DFT results

At the PBE level, ordered In0.5Ga0.25Al0.25N [#156] (+1% biaxial strain in the (11-20) plane) shows a strain normal to the (11-20) plane of -0.703 %.
At the r2SCAN level, V6SiAs [#200] (-1.5% uniaxial strain along [001], other dimensions held) shows a density of states within about 0.2 eV of the Fermi level of 0.951 states/eV per atom, an energy relative to the unstrained cell of 3.275 meV/atom and a uniaxial stress, positive in tension of -5.507 GPa.
According to PET-OMat-S (machine-learned potential), Al6N5P [#8] has a bulk modulus of 156 GPa.
According to r2SCAN, Fe2Mn [#164] (-1% biaxial strain in the (0001) plane) has a net magnetic moment of 1.89 μB/atom.
According to PBE, Nb4CoSi [P4/mcc] has a lattice constant a of 6.218 Å and a lattice constant c of 5.023 Å.
At the PBE+D3(BJ) level, ordered InAs0.25Sb0.75 [#38] shows a volume of 33.7 Å³/atom.
According to SCAN, Pb3SnO4 [#107] (+2.4% biaxial strain in the (001) plane) has a hole mass (harmonic mean over directions) of 2.733 m_e.
At the HSE06@PBE level, BaZnF4 [R-3m] (at 10 GPa) shows a calculated smallest direct gap of 7.197 eV.
At the PBE0@PBE level, Ga5AlP3As3 [Pm] (+1.2% biaxial strain in the (010) plane) shows a calculated smallest direct gap of 2.199 eV.
According to LDA, ordered AlP0.5As0.5 [#156] (+1.5% uniaxial strain along [11-20], other dimensions held) (remark: without LO-TO splitting) has a highest zone-center phonon frequency of 458 cm-1.
At the LDA level, dhcp Pd [P63/mmc] (remark: without LO-TO splitting) shows a highest zone-center phonon frequency of 240 cm-1.
At the r2SCAN level, Sn4GePb7 [#8] shows a formation energy of 0.15 eV/atom.
Experiment gives SiO2 (P42/mnm) an optical gap of 8.75 eV (single crystal, 290 K, optical absorption threshold). At the HSE06@PBE level, coesite (SiO2) shows a calculated smallest direct gap of 7.686 eV.
According to r2SCAN, Ca2H3NO6 [#189] (remark: without LO-TO splitting) has a highest zone-center phonon frequency of 3832 cm-1.
At the r²SCAN+D3(BJ) level, ordered Ga0.75Al0.25As [#115] shows a lowest optical phonon at the zone centre (negative if imaginary) of 71.47 cm⁻¹.
According to PW91, Fe2CrHf [#123] (-3.6% uniaxial strain along [001]) (remark: without LO-TO splitting) has a highest zone-center phonon frequency of 285 cm-1.
According to SevenNet-l3i5 (machine-learned potential), CuBa2HgO4 [#123] has a volume of 18.9 Å³/atom.
According to PBE, HfGeN2 [#12] has a mean electron effective mass of 0.58 m_e.
At the PET-OMat-S+D3(BJ) (machine-learned potential) level, InS [#187] shows a bulk modulus of 29 GPa.
At the PBEsol level, GaSc6N7 [#71] (-0.5% biaxial strain in the (001) plane) shows an energy relative to the unstrained cell of 0.919 meV/atom and a mean in-plane stress, positive in tension of -2.458 GPa.
According to PBE, Cd2SbI [#187] (at 0.5 GPa) has a volume of 30.9 Å³/atom.
According to PBEsol, Ba2SrTi3O9 [Cmmm] (-2% biaxial strain in the (001) plane) (remark: doubtful) has a hole mass (harmonic mean over directions) of 1.138 m_e.
According to TPSS, W3Mo5N8 [Cm] has a density of states within about 0.4 eV of the Fermi level of 0.363 states/eV per atom.
At the PBE+D3(BJ) level, In2SbI [#186] (remark: doubtful) shows a mean electronic relative permittivity of 11.83 and a long-wavelength refractive index (mean over directions) of 3.439.